At the r2SCAN level, V3BC2 (space group Cmcm) shows a magnetic moment of 0.00 Bohr magnetons per atom. According to r2SCAN, PtLi2O3 (space group Fddd, No. 70) has an elastic shear modulus of 58 GPa and an E of 149 GPa. At the r2SCAN level, Sn4GaTlK2 (space group Cc, No. 9) shows a magnetic moment of 0.00 Bohr magnetons per atom. According to r²SCAN+rVV10, Al2O2Se (space group Cmc2_1, No. 36) has a magnetic moment of 0.00 Bohr magnetons per atom. At the HSE06 level, MgLi2SiO4 (space group I-4, No. 82) shows a computed minimum direct band gap of 7.33 eV. According to Boltzmann equation in r²SCAN+rVV10, ordered Ga0.5Al0.5Sb (space group R3m, No. 160) has a Wigner coherence term as a fraction of the total lattice thermal conductivity at 300 K (r2SCAN, Boltzmann transport) of 0.13 %, a ratio of maximum to minimum directional lattice thermal conductivity at 300 K from the Boltzmann transport equation with the r2SCAN functional of 1.08, a lattice thermal conductivity along the least conductive direction at 300 K (BTE, r2SCAN) of 38.12 W/m-K, a mean fractional phonon linewidth ⟨Γ/ω⟩ at T = 300 K from vdW-corrected r²SCAN of 0.4 % and a directionally averaged lattice thermal conductivity κL at 300 K from the r2SCAN phonon BTE of 40.16 W/m-K. At the r2SCAN level, BONH2 (space group P1, No. 1) shows a magnetic moment of 0.00 Bohr magnetons per atom. At the r2SCAN level, GaNi3Te2(0001) (space group P6_3/mmc, No. 194) (ISPIN = 1) shows an E_vac − EF of 4.38 eV. According to r²SCAN+U, MnBa2O3 (space group C2/c, No. 15) has a largest atomic magnetic moment of 3.85 μ_B, a saturation magnetization of 0.00 T and an energy advantage of parallel spin alignment over the best alternative arrangement of -91 meV per magnetic atom. At the r²SCAN+U level, W3TiK2O12 (space group Pn-3m, No. 224) shows a magnetic moment of 0.00 Bohr magnetons per atom. According to r2SCAN, HoScGa (space group Pnma) has an electron velocity at the Fermi level of 2.67 10⁵ m/s. According to r2SCAN, V2BiLaO8 (space group I-4, No. 82) has a volume per atom of 13.1 Å^3/atom. At the vdW-DF-cx level, BiGeSbO6 (space group P312, No. 149) shows a density of 7.18 g/cm³ and an energy above the lowest-energy combination of other phases of -4 meV/atom. According to r²SCAN+rVV10, InZn2PS2 (space group Cmc2_1, No. 36) (temperature: 300) has a r2SCAN BTE lattice thermal conductivity along c at 300 K of 23.91 W/m-K. According to r2SCAN, NiK2F6 (space group P-3m1, No. 164) has an E_form of -2.50 eV per atom. As measured, NiK2F6 (Fm-3m) has a formation enthalpy of -1963 kJ/mol (at 298 K, by solution calorimetry). At the r2SCAN level, Rh3NiLa2 (space group R-3m, No. 166) (ISPIN = 1) shows a volume per atom of 18.0 Å^3/atom.